Compound, Space group, Case, Theory, Remark, Result, observed
VWPt2, P4/mmm, -, r²SCAN, -, bulk modulus 274 GPa, -
LiPb2NbO5, I4mm, -, vdW-DF-cx, -, calculated least direct gap 2.94 eV, -
Ba3GeO5, I4/mcm, -, GGA-PBE, -, formation energy -2.5 eV/atom, -
hexagonal Laves phase CaMg2, -, -, GGA-PBE, -, bulk modulus 30 GPa, bulk modulus 28.9 GPa
Bi2CdO2Se2, P42/nmc, -, r²SCAN+rVV10, -, shear modulus 29 GPa; Young's modulus 78 GPa, -
Mn3GeB, Pm-3m, -, r²SCAN, -, largest atomic moment 3.25 μB; magnetisation 1.79 T; size of the spin polarisation at Fermi level 6 %; lead of parallel spins over the best other order 93 meV per magnetic atom, -
lithium sodium sulfate, I-4, -, r²SCAN, -, calculated least direct gap 7.12 eV, -
W2ReB2, P4/mbm, non-spin-polarized, r²SCAN, -, bulk modulus 366 GPa, -
Sr4SiI4, C2/m, -, r²SCAN+rVV10, -, density 4.01 g/cm³; energy above competing phases 39 meV/atom; cohesive energy 3.52 eV/atom, -
boron trichloride, P63/m, -, r²SCAN+rVV10, -, formation energy -1.2 eV/atom, -
MoPt2Zn, Pmma, no spin, r²SCAN, -, density 15.57 g/cm³; cohesive energy 5.05 eV/atom; states at Fermi level 0.52 per eV per atom, -
AgCuO2, P63/mmc, -, r²SCAN, -, density 7.22 g/cm³; energy above competing phases -52 meV/atom; cohesive energy 3.62 eV/atom, -
ordered PtBr0.5Cl1.5, P21, -, r²SCAN+D4, -, formation energy -0.5 eV/atom, -
Ba2LaTi2O7, I4/mmm, -, r²SCAN, -, formation energy -3.4 eV/atom, -
AgSnF6, P-1, -, r²SCAN+rVV10, -, volume 14 Å³/atom, volume 14.73 Å³/atom (diffraction)
weberite-type Nd3NbO7, Cmcm, -, HSE, 4f moments left out, magnetic moment 0.0 μB/atom, -